Calculated properties

trigonal MnVAsO₆ in P3̄1c, #163
functional: HSE06
magnitude of the largest Mn magnetic moment within atomic spheres: 4.29 μ_B
magnitude of the largest V magnetic moment within atomic spheres: 0.12 μ_B

β-quartz-type iron phosphate
functional: HSE06
magnitude of the largest Fe magnetic moment within atomic spheres: 3.89 μ_B
magnitude of the largest O magnetic moment within atomic spheres: 0.11 μ_B
experimental value: FePO4 (Pnma): ordered moment 4.15 μB (for Fe, at 2 K, by neutron diffraction, on a powder)